Compound; Space group; Case; experimental value; Method; Remark; Result
Nb₃B₂; No. 127; -; -; HSEsol; -; DOS near E_F (about ±0.4 eV) 0.236 states/eV per atom
Sr4In2Ga; R-3m; (10-11) surface, 9.5 Å film; -; HSEsol; -; DOS near E_F (about ±0.2 eV) 1.101 states/eV per atom
TiSe; P-6m2; Te substituting for Se, 1 in 18; -; DFT (r2SCAN); -; "cell parameter a 3.434 Å; cell length c 3.396 Å; average distance from the dopant site to its 6 nearest neighbors 2.691 Å; relative change in volume per atom 1.397 %"
AlB2-type ZrB₂; No. 191; point defect Zn_Zr, 1 in 8; -; mBEEF; -; DOS near E_F (about ±0.4 eV) 0.125 states/eV per atom
BaNi₃(101̄0) slab; No. 194; 10.6 Å film; -; DFT (r2SCAN); -; "nearest-neighbor distance averaged over all atoms 2.458 Å; separation of the film's two opposite outermost atomic planes 9.533 Å; min. internuclear distance 2.289 Å"
CePdSb; P63/mmc; (11-20) surface, 6.8 Å film; -; DFT (PBEsol); -; work function Φ 3.63 eV
HfAu₄Ga(100) slab; No. 65; 4.9 Å film; -; hybrid DFT (HSE06); -; work function Φ 4.70 eV
Y₂CuTe(110) slab; No. 63; 7.9 Å film; -; hybrid DFT (HSE06); -; work function Φ 2.97 eV
Au₂In; No. 36; -; -; vdW-DF-cx; -; DOS near E_F (about ±0.2 eV) 0.287 states/eV per atom
ordered AlTa₀.₅Nb₀.₅O₄; No. 8; -; -; r²SCAN0; -; "computed widest band gap in the vicinity of the Fermi level 6.428 eV; computed gap between the highest occupied and lowest unoccupied levels 6.428 eV"
K₂LaO₆I; No. 225; point defect N_O, 16.7% N; -; DFT (LDA); -; "total spin magnetic moment of the cell 1 μ_B; largest local magnetic moment (spin contribution) 0.842 μ_B"
YUBi₂; No. 123; -; -; hybrid DFT (HSE06); -; atomic volume 32.0 Å^3/atom
MgHfO₃(101̄1) slab; No. 148; 13.1 Å film; -; HSEsol; -; computed VBM–CBM gap 5.20 eV
ZrPd₄Zn₅(110) slab; No. 123; 8.7 Å film; -; hybrid DFT (HSE06); -; computed VBM–CBM gap 0.00 eV
BaSrMg2Si2; P4mm; P substituting for Si (site 2 of 2), 1 in 16; -; DFT (r2SCAN); -; "cell parameter a 4.588 Å; cell length c 7.676 Å; average distance from the dopant site to its 4 nearest neighbors 2.770 Å; relative change in volume per atom -0.752 %"
La4NS3Cl3; P63mc; -; -; B3PW91; -; "computed widest band gap in the vicinity of the Fermi level 4.449 eV; computed gap between the highest occupied and lowest unoccupied levels 4.449 eV"
Co2Ni3; I4/mmm; -; -; DFT (r2SCAN); -; "DOS near E_F (about ±0.2 eV) 0.779 states/eV per atom; spin polarization ratio near the Fermi energy -62.57 %; largest local magnetic moment (spin contribution) 1.976 μ_B"
Ir₄Rh₅Ni(110) slab; No. 123; 7.6 Å film; -; hybrid DFT (HSE06); -; magnetization M 0.68 μB/atom
Co5Ga4Al; P4/mmm; -; -; PET-OMat-S (machine-learned potential); -; "single-crystal elastic constant C44 108.6 GPa; Hill-averaged Poisson ratio 0.329; aggregate compressional wave velocity V_P 5.570 km s⁻¹; S-wave velocity of the polycrystalline material 2.810 km s⁻¹; Debye temperature Θ_D from the average sound velocity 410.9 K"
IrBiS; P213; -; -; DFT (r2SCAN); -; "G_VRH 81.90 GPa; VRH-averaged elastic modulus E 204.9 GPa; single-crystal elastic constant C11 272.8 GPa; single-crystal elastic constant C12 69.30 GPa; single-crystal elastic constant C44 70.81 GPa; Hill-averaged Poisson ratio 0.251"
TaW₄Mo(001) slab; No. 11; 15.5 Å film; -; DFT (r2SCAN); -; work function Φ 3.89 eV
HfCo2; Fd-3m; Ni substituting for Co, 1 in 16; -; DFT (PBEsol); -; "DOS near E_F (about ±0.4 eV) 1.265 states/eV per atom; spin polarization ratio near the Fermi energy -15.52 %; largest local magnetic moment (spin contribution) 0.381 μ_B"
M-YTaO₄; No. 15; point defect Re_Ta, 1 in 4; undoped YTaO4 (C2/c): optical gap = 5.0 eV (single crystal, absorption edge from Tauc plots of polarized transmittance); DFT (PBEsol); doubtful; computed widest band gap in the vicinity of the Fermi level 2.122 eV
In₄Al₃P₄As₃; No. 8; point defect Ge_P (site 3 of 4), 1 in 12; -; hybrid DFT (HSE06); doubtful; "total spin magnetic moment of the cell 0.000 μ_B; largest local magnetic moment (spin contribution) 0.000 μ_B"
Gd₂Au₂Sn(100) slab; No. 127; 3.9 Å film; -; MS0; doubtful; DOS near E_F (about ±0.2 eV) 0.647 states/eV per atom
ordered In₀.₃₇₅Ga₀.₆₂₅Se₀.₇₅S₀.₂₅; No. 156; point defect Liᵢ⁰, 48-atom cell, from the pure elements; -; r²SCAN+rVV10; doubtful: it includes the strain energy of another functional's geometry; defect formation energy -0.42 eV
Ba₂CuO₃; No. 71; point defect Sc_Cu, 1 in 5; -; hybrid DFT (HSE06); doubtful: a missing or small moment may come from starting with too little spin, or none; DOS near E_F (about ±0.4 eV) 0.108 states/eV per atom
Bi2Sb2S3Se3; Pmc21; sheet, 2 layers; -; mBEEF; -; computed VBM–CBM gap 1.25 eV
CaZn(112̄0) slab; No. 166; 10.9 Å film; -; DFT (PBEsol); -; surface energy γ 0.82 J m⁻²
A15 Cr₃Ge; -; point defect Al_Cr, 1 in 24; -; DFT (r2SCAN); -; substitution energy 0.47 eV
Zr₃Cu₄Al₂(001) slab; No. 12; 14.1 Å film; -; MACE-MPA-0 (machine-learned potential); -; surface energy γ 1.43 J m⁻²
Ba₄SrSn₃O₁₂; No. 229; point defect Baᵢ⁰, 40-atom cell, from the pure elements; -; hybrid DFT (HSE06); doubtful: it includes the strain energy of another functional's geometry; defect formation energy -1.51 eV